Simulation summary

| Formula | Symmetry | System | Theory | Remark | Result | observed |
|---|---|---|---|---|---|---|
| tetragonal Mn2P | I4/mcm | - | WC | - | DOS near EF (about ±0.2 eV) 1.158 states/eV per atom | - |
| Ti6Bi2O | C2/m | - | HISS | - | DOS near EF (about ±0.2 eV) 0.540 states/eV per atom | - |
| Zr2NiGeSi | C2/m | +1.2% biaxial strain in the (001) plane | r2SCAN+rVV10 | - | DOS near EF (about ±0.2 eV) 0.526 states/eV per atom | - |
| tetragonal Rh8Ge | I4/mmm | (110)-plane biaxial strain: +3%, cell clamped out of plane | r2SCAN+rVV10 | - | DOS near EF (about ±0.2 eV) 1.523 states/eV per atom | - |
| rhombohedral Sn4HgSe5 | R-3m | - | r²SCAN | - | DOS near EF (about ±0.2 eV) 0.090 states/eV per atom | - |
| orthorhombic Ni7Mn | Cmmm | at the lattice parameters of MnPd7 | optPBE-vdW | - | DOS near EF (about ±0.2 eV) 1.594 states/eV per atom; spin polarisation near the Fermi level -76.54 %; max. atomic spin moment ms 3.795 Bohr magnetons | - |
| tetragonal ZnPd3Y2Si4 | P-4m2 | - | PBEsol+SOC | - | DOS near EF (about ±0.2 eV) 0.299 states/eV per atom | - |
| triclinic BiHfBa2O6 | P-1 | -1.6% biaxial strain parallel to (010) | r²SCAN | - | DOS near EF (about ±0.2 eV) 0.238 states/eV per atom; strain energy Es 6.125 meV per atom; avg. in-plane stress (+ = tension) -3.838 GPa | - |
| orthorhombic Ni3Co4Ru | Pmmm | - | LDA | - | DOS near EF (about ±0.2 eV) 1.580 states/eV per atom; spin polarisation near the Fermi level -23.55 %; max. atomic spin moment ms 1.530 Bohr magnetons | - |
| tetragonal UPSe | P4/nmm | +0.8% uniaxial deformation along [001] | PBEsol+SOC | doubtful | DOS near EF (about ±0.2 eV) 1.578 states/eV per atom; max. atomic spin moment ms 1.490 Bohr magnetons; maximum absolute local orbital moment 2.008 Bohr magnetons | unstrained UPSe (P4/nmm): ordered moment = 1.35 μB (for U, 4 K, neutron powder diffraction) |
| trigonal SnZrHfSe6 | P3m1 | under 1 GPa | SCAN | - | DOS near EF (about ±0.2 eV) 0.355 states/eV per atom | - |
| tetragonal CrB | - | - | LAK | - | DOS near EF (about ±0.2 eV) 0.487 states/eV per atom | - |
| orthorhombic Al3Cu2NiZrSc2 | Amm2 | +2.25% biaxial strain parallel to (100) | r²SCAN | - | DOS near EF (about ±0.2 eV) 0.463 states/eV per atom; avg. in-plane stress (+ = tension) 1.874 GPa | - |
| Au2AgCu2Ga2 | C2/m | - | GGA-PBEsol | - | DOS near EF (about ±0.2 eV) 0.263 states/eV per atom | - |
| rhombohedral Lu2SiSe | R-3m | - | GGA-PBEsol | - | DOS near EF (about ±0.2 eV) 0.249 states/eV per atom; average Fermi velocity 5.164 10⁵ m/s; Voigt–Reuss–Hill shear modulus 45.29 GPa; VRH Young's modulus 112.9 GPa; elastic tensor component C11 122.8 GPa; elastic tensor component C12 43.66 GPa | - |
| CeFe2Al3 | P6/mmm | - | LDA+SOC | not the ground state | DOS near EF (about ±0.2 eV) 1.737 states/eV per atom; max. atomic spin moment ms 0.874 Bohr magnetons; maximum absolute local orbital moment 0.081 Bohr magnetons | - |
| orthorhombic Ni4Pd3Mn | Immm | - | GGA-PBEsol | - | DOS near EF (about ±0.2 eV) 1.198 states/eV per atom; spin polarisation near the Fermi level -65.05 %; max. atomic spin moment ms 3.652 Bohr magnetons | - |
| monoclinic W3TaC2N2 | Cm | -0.8% uniaxial deformation along [001] | optB88-vdW | - | DOS near EF (about ±0.2 eV) 0.221 states/eV per atom | - |
| tetragonal CrTi4S4 | I4/m | at the lattice parameters of V4CrS4 | GGA-PBEsol | - | DOS near EF (about ±0.2 eV) 0.401 states/eV per atom | - |
| Sc3S4 | C2/m | -0.75% biaxial strain in the (010) plane | TM | - | DOS near EF (about ±0.2 eV) 0.298 states/eV per atom | - |
| tetragonal PdFeSc4 | P4/mmm | - | GGA-PBEsol | - | DOS near EF (about ±0.2 eV) 0.866 states/eV per atom | - |
| MnP-type RuP | - | under 12 GPa | LDA | - | DOS near EF (about ±0.2 eV) 0.517 states/eV per atom | - |
| Sc3TiPd4 | I4/mmm | +2% biaxial strain in the (001) plane | GGA-PBEsol | - | DOS near EF (about ±0.2 eV) 0.973 states/eV per atom; strain energy Es 4.972 meV per atom; avg. in-plane stress (+ = tension) 2.514 GPa | - |
| hexagonal ReMoS2Te2 | P-6m2 | - | LDA | - | DOS near EF (about ±0.2 eV) 0.340 states/eV per atom | - |